DFT-PBE gives K<sub>2</sub>WF<sub>4</sub>Cl<sub>2</sub> (space group P4/mmm, tetragonal) a mean atomic volume of 22.0 Å³/atom.

MACE-MPA-0 (machine-learned potential) gives chalcopyrite CGSe a mean atomic volume of 22.7 Å³/atom. Measurements on CuGaSe2 (I-42d) find a volume of 21.76 Å³/atom (293 K, diffraction).

DFT (r2SCAN) predicts that palladium monosilicide (PdSi) (space group Pm-3m, cubic) has a mean atomic volume of 14.0 Å³/atom. Experimentally, PdSi (Pnma) has a volume of 14.51 Å³/atom (diffraction).

DFT-PBE gives TaSi3C2Ge2 (space group Cm) a mean atomic volume of 14.7 Å³/atom.

optB86b-vdW predicts that In3Pb (space group Cmmm) has a mean atomic volume of 27.7 Å³/atom.

CHGNet 0.3.0 (machine-learned potential) predicts that FeNiO<sub>2</sub> (space group C2/m, monoclinic) (ε_[010] = -0.75%, uniaxial) (remark: doubtful: it relaxed to a cell whose proportions differ from the given one's by over 8%) has a mean atomic volume of 9.9 Å³/atom.

DFT (LDA) predicts that Ge<sub>2</sub>InGaTe<sub>5</sub> (space group P3m1, trigonal) has a mean atomic volume of 26.5 Å³/atom.

MACE-MPA-0 (machine-learned potential) gives Hf<sub>4</sub>CrN<sub>5</sub> (space group I4/m, tetragonal) ((001) in-plane biaxial strain of -1%) a mean atomic volume of 11.0 Å³/atom.

DFT-PBE gives K2NiF4-type Ba<sub>2</sub>RuO<sub>4</sub> a mean atomic volume of 15.8 Å³/atom.

SevenNet-0+D3(BJ) (machine-learned potential) predicts that In2Ga6Se5S3 (space group P3m1) (+0.8% uniaxial strain along [11-20]) has a mean atomic volume of 24.9 Å³/atom.

GFN1-xTB (tight binding) gives R8 germanium (space group R-3, rhombohedral) a mean atomic volume of 22.4 Å³/atom. When Ge (Fd-3m) is measured, the volume is 22.63 Å³/atom (diffraction).

DFT (LDA) predicts that CuSnO<sub>2</sub> (space group P4mm, tetragonal) (ε_[100] = -3%, uniaxial) has a mean atomic volume of 14.7 Å³/atom.

DFT-PBE gives MnFe (space group P4/mmm, tetragonal) (remark: doubtful) a mean atomic volume of 10.6 Å³/atom.

PBE+D3 gives copper indium ditelluride (CuInTe<sub>2</sub>) (space group P4/mmm, tetragonal) a mean atomic volume of 25.5 Å³/atom. When CuInTe2 (I-42d) is measured, the volume is 29.33 Å³/atom (diffraction).

SevenNet-l3i5 (machine-learned potential) gives Ga3As2Sb (space group I-4m2) a mean atomic volume of 25.6 Å³/atom.

DFT-PBEsol predicts that Na2BiPO6 (space group R-3) has a mean atomic volume of 10.7 Å³/atom.

DFT-PBE predicts that VMoS<sub>5</sub> (space group I4mm, tetragonal) (at 4 GPa) has a mean atomic volume of 28.3 Å³/atom.

DFT-PBEsol predicts that InCuGa<sub>2</sub>O<sub>4</sub> (space group P-6m2, hexagonal) has a mean atomic volume of 11.8 Å³/atom.

DFT (LDA) gives Si3Ge2Sn (space group Imm2) (-2.4% uniaxial strain along [100]) a mean atomic volume of 22.0 Å³/atom.

PBEsol+D3 gives NaCl-type strontium monoxide a mean atomic volume of 16.6 Å³/atom. In experiments on SrO (Fm-3m), the volume is 17.01 Å³/atom (diffraction).

PET-OMAD-S+D3(BJ) (machine-learned potential) predicts that theta-aluminium oxide ((001) in-plane biaxial strain of +1%) has a mean atomic volume of 9.4 Å³/atom. Experimentally, unstrained Al2O3 (C2/m) has a volume of 9.37 Å³/atom (diffraction).

DFT-PBE predicts that cubic Ba<sub>2</sub>BiTaO<sub>6</sub> has a mean atomic volume of 16.3 Å³/atom.

PBE+U predicts that GeMn<sub>3</sub>CoO<sub>7</sub> (space group P6<sub>3</sub>, hexagonal) has a mean atomic volume of 11.5 Å³/atom.

SevenNet-0 (machine-learned potential) predicts that rhodium(III) fluoride (RhF<sub>3</sub>) (space group R-3c, rhombohedral) has a mean atomic volume of 13.0 Å³/atom. Measurements on RhF3 (R-3c) find a volume of 11.64 Å³/atom (diffraction).